DFT results

## Ge2SnSiO8 (Pmmm), -1% uniaxial strain along [001]
GW (G0W0@PBEsol) results
calculated lowest direct band-gap energy E_dir: 3.868 eV

## Mg4Cd4S7Se (P3m1), on the lattice of Mg4Zn4S7Se
HSE06 results
calculated lowest direct band-gap energy E_dir: 3.155 eV
mh* (harmonic average over directions): 0.624 mₑ

## LiZn4As3 (R-3m)
HSE06 results
calculated lowest direct band-gap energy E_dir: 0.844 eV

## LuSbO4 (P2/c)
HSE06 results
calculated lowest direct band-gap energy E_dir: 4.162 eV

## Rb2KAu3Bi2 (R-3m)
MS0 results
calculated lowest direct band-gap energy E_dir: 1.363 eV

## Mg2Hg2ZnSe5 (Imm2), on the lattice of Mg2Cd2ZnSe5
B3LYP results
calculated lowest direct band-gap energy E_dir: 1.925 eV

## tetragonal AGS, +3.6% biaxial strain in the (100) plane, other dimensions held
HSE06 results
calculated lowest direct band-gap energy E_dir: 2.062 eV
mh* (harmonic average over directions): 0.570 mₑ
median energy of optical excitations: 6.668 eV
observed: unstrained AgGaS2 (chalcopyrite, I-42d): band gap = 2.75 eV

## Cu2BiSbS2Cl4 (Amm2)
DD-r²SCANH results
calculated lowest direct band-gap energy E_dir: 1.352 eV
median energy of optical excitations: 5.707 eV

## Ag3CuS2 (I41/a), +0.8% biaxial strain in the (001) plane
HSE06 results
calculated lowest direct band-gap energy E_dir: 2.054 eV
median energy of optical excitations: 4.955 eV
observed: Ag3CuS2 (I41/amd): optical gap = 1.05 eV (at room temperature, by diffuse reflectance, on a powder)

## C12H12CrO6 (R3), at 1.5 GPa
EV93 results
calculated lowest direct band-gap energy E_dir: 3.332 eV

## MgZnSe2 (P3m1), +1.5% uniaxial strain along [0001]
HSE06@PBE results
calculated lowest direct band-gap energy E_dir: 2.579 eV

## LiZn2GaO4 (I-42m)
HSE06 results
calculated lowest direct band-gap energy E_dir: 3.567 eV

## Ruddlesden-Popper Sr2SnO4 (I4/mmm), -2% uniaxial strain along [110]
r²SCAN results
calculated lowest direct band-gap energy E_dir: 3.967 eV
observed: unstrained Sr2SnO4 (Cmce): optical gap = 4.6 eV (roughly, at an unstated temperature, by optical absorption)

## GeAt2 (P63mc)
rev-vdW-DF2 results
calculated lowest direct band-gap energy E_dir: 1.218 eV

## Bi2TaSbO8 (P2/c)
LC-ωPBE results
calculated lowest direct band-gap energy E_dir: 9.116 eV

## CdZrSi2O7 (C2)
HSE06 results
calculated lowest direct band-gap energy E_dir: 5.652 eV
mh* (harmonic average over directions): 1.959 mₑ

## La4Ti3O12 (R-3), +1.6% biaxial strain in the (0001) plane, other dimensions held
evGW@r²SCAN results
calculated lowest direct band-gap energy E_dir: 5.557 eV
observed: unstrained La4Ti3O12 (R-3): band gap = 3.95 eV (powder, diffuse reflectance onset)

## RbNaGeF6 (P312)
PBE0 results
calculated lowest direct band-gap energy E_dir: 9.210 eV

## HgZn4S2Se3 (R3m)
HSE06 results
calculated lowest direct band-gap energy E_dir: 1.843 eV

## lithium hexafluorostannate (Li2SnF6) (P-31m)
HSE12s results
calculated lowest direct band-gap energy E_dir: 8.430 eV

## scheelite-type BaWO4 (I41/a), +1% biaxial strain in the (100) plane
HSE06 results
calculated lowest direct band-gap energy E_dir: 6.368 eV
strain energy: 0.624 meV per atom
average in-plane stress (tensile positive): 0.765 GPa

## KAg2SbCl6 (R3)
HSE06 results
calculated lowest direct band-gap energy E_dir: 4.298 eV

## C9H9ClO3 (P21)
HSE06+D3(BJ) results
calculated lowest direct band-gap energy E_dir: 4.343 eV
mh* (harmonic average over directions): 2.645 mₑ

## Ba3In2O6 (I4/mmm), +0.75% uniaxial strain along [100]
optB88-vdW results
calculated lowest direct band-gap energy E_dir: 1.405 eV

## KBiCl6 (R-3m)
GW (G0W0@HSE06) results
calculated lowest direct band-gap energy E_dir: 3.519 eV

## Hg4MgSe4Te (Imm2)
HSE06 results
calculated lowest direct band-gap energy E_dir: 0.337 eV

## GeSiO4 (P-421m), +1.6% biaxial strain in the (100) plane
GW (G0W0@PBE) results
calculated lowest direct band-gap energy E_dir: 5.120 eV

## CdZn2S2Se (R3m)
HSE06 results
calculated lowest direct band-gap energy E_dir: 1.814 eV

## Ca2BiNbO6 (C2/m), -1% uniaxial strain along [010]
LDA results
calculated lowest direct band-gap energy E_dir: 2.029 eV

## KTlC2O6 (R-3)
MN15 results
calculated lowest direct band-gap energy E_dir: 6.338 eV
median energy of optical excitations: 13.40 eV

## Pb3Te2Br2 (C2/m), +1.5% biaxial strain in the (001) plane, other dimensions held
HSE06 results
calculated lowest direct band-gap energy E_dir: 1.605 eV
median energy of optical excitations: 3.539 eV

## Ga6InP6Sb (R3m)
HSE06 results
calculated lowest direct band-gap energy E_dir: 0.568 eV